## LaIn2I5 (space group Imm2)
r2SCAN+rVV10 results
calculated smallest valence-to-conduction band separation at the same k-point: 0.96 eV

## Ba2Pt2I (space group P63/mmc, #194)
r2SCAN+rVV10 results
largest plasma energy ħω_p along any direction: 2.79 eV
middle plasma frequency divided by the lowest: 3.1

## LiMgPd2 (space group Fm-3m, #225)
DFT-r2SCAN results
V/N: 14.4 Å^3/atom

## YPd2Tl (space group Fm-3m, #225)
r2SCAN, for the best-conducting or the mean polarisation results
remark: above a zero of ε1 at 2.44 eV that is too damped to count
lowest plasmon energy for the electric field along the most conductive direction or averaged over directions: 10.84 eV

## Ca3GeSe4 (space group Pmn21)
r2SCAN+rVV10 results
V/N: 25.1 Å^3/atom

## Cs2TeSeS (space group Cm, #8)
DFT-r2SCAN results
ρ_calc: 4.36 g/cm^3
formation energy ΔE_cp relative to the most competing phases: 30 meV per atom
cohesive energy per atom: 2.81 eV atom⁻¹

## tetragonal double perovskite Cs2AgAuCl6
r2SCAN+rVV10 results
electron density-of-states effective mass: 2.42 m_e
electron effective mass in the lightest direction: 0.27 m_e
CB to CB+1 separation ΔE at the CBM k-point: 3.89 eV
m*_DOS,h: 1.37 m_e
effective hole mass m_h* along the direction of smallest mass: 0.46 m_e
effective hole mass m_h* along the direction of largest mass: 0.50 m_e

## Li2Zn3H (space group P-3m1, #164)
DFT-r2SCAN results
magnetic moment: 0.00 μB per atom

## Ta2Be3B (space group Pmm2, #25)
DFT-r2SCAN results
ρ_calc: 10.51 g/cm^3
formation energy ΔE_cp relative to the most competing phases: 42 meV per atom
cohesive energy per atom: 6.04 eV atom⁻¹
density of states at the Fermi energy: 0.25 per eV per atom

## Na3Hg6Sn4F23 (space group C2, #5)
DFT-r2SCAN results
calculated Kane energy at the minimum direct band gap: 1.49 eV

## CuAlO2 (space group R-3m, #166)
DFT-r2SCAN results
ρ_calc: 5.51 g/cm^3
formation energy ΔE_cp relative to the most competing phases: 282 meV per atom
cohesive energy per atom: 5.30 eV atom⁻¹
experiment: density = 5.104 g/cm³ (rhombohedral, X-ray)

## TlBaLaBr6 (space group P-6, #174)
r2SCAN+rVV10 results
static k value: 12.6

## BaSnS2 (space group P21/c, #14)
r2SCAN+rVV10 results
V/N: 28.8 Å^3/atom
experiment: volume = 28.57 Å³/atom (diffraction)

## LaTiN2 (space group P4/nmm, #129)
DFT-r2SCAN results
V/N: 14.3 Å^3/atom

## ScCuAsI (space group P-3m1, #164)
r2SCAN, of the electrons alone, at long wavelengths results
RI: 3.136
birefringence magnitude: 0.940

## AgNbO3 (space group R3c, #161)
DFT-r2SCAN results
ion-clamped dielectric constant (r²SCAN): 6.06

## Rb2PdSe2 (space group Immm, #71)
r2SCAN+rVV10 results
static k value: 8.6

## scheelite-type LiTbMo2O8 (space group I-4, #82)
DFT-r2SCAN results
ρ_calc: 5.50 g/cm^3
formation energy ΔE_cp relative to the most competing phases: -4 meV per atom

## BeBrCl (space group C2/m, #12)
r2SCAN+rVV10 results
calculated band gap E_g: 6.22 eV

## Y3Zr2Sn3Si (space group P63/mcm)
DFT-r2SCAN results
calculated band gap E_g: 0.00 eV

## NaP5 (space group P21/m)
r2SCAN+rVV10 results
ρ_calc: 2.29 g/cm^3
formation energy ΔE_cp relative to the most competing phases: 44 meV per atom
cohesive energy per atom: 3.34 eV atom⁻¹

## CaMg2P2 (space group P-3m1, #164)
a calculation of effective masses (r2SCAN on HSE06's structure, without spin-orbit coupling) results
effective hole mass m_h* along the direction of smallest mass: 0.25 m_e
effective hole mass m_h* along the direction of largest mass: 1.18 m_e
splitting between the top two valence bands at the VBM: 0.14 eV
minimum energy separation to the next conduction band for states near the CBM: 1.30 eV
smallest energy separation to the next band among states near the valence band maximum: 0.06 eV

## Zr2CS MAX phase
DFT-r2SCAN results
ρ_calc: 6.06 g/cm^3
formation energy ΔE_cp relative to the most competing phases: -55 meV per atom
cohesive energy per atom: 7.04 eV atom⁻¹
density of states at the Fermi energy: 0.18 per eV per atom
experiment: density = 6.2 g/cm³ (theoretical density from lattice parameters)

## LaIrSi (space group I41md, #109)
DFT-r2SCAN results
magnetic moment: 0.00 μB per atom

## MgPdPb (space group F-43m, #216)
DFT-r2SCAN results
formation energy: -0.40 eV atom⁻¹

## BaInPbH (space group P3m1, #156)
DFT-HSE06 results
calculated band gap E_g: 0.20 eV

## CuCdSi3As5 (space group P1, #1)
DFT-r2SCAN results
electron effective mass m*: 0.19 m_e

## Sr3Ga2N4 (space group Pnna, #52)
DFT-r2SCAN results
static k value: 22.0

## K2ThV2O8 (space group R-3m, #166)
DFT-PBEsol results
ρ_calc: 4.68 g/cm^3

## LiAlCl4 (space group Pmn21, #31)
r2SCAN+rVV10 results
V/N: 24.4 Å^3/atom
experiment: LiAlCl4 (P21/c): volume = 24.63 Å³/atom (diffraction)

## TlSeH (space group I4/m)
DFT-r2SCAN results
V/N: 23.3 Å^3/atom

## Bi2Se3 (space group Imm2, #44)
rev-vdW-DF2 results
formation energy: -0.30 eV atom⁻¹
experiment: Bi2Se3 (R-3m): formation enthalpy = -0.2901 eV/atom (298 K, thermochemical measurement)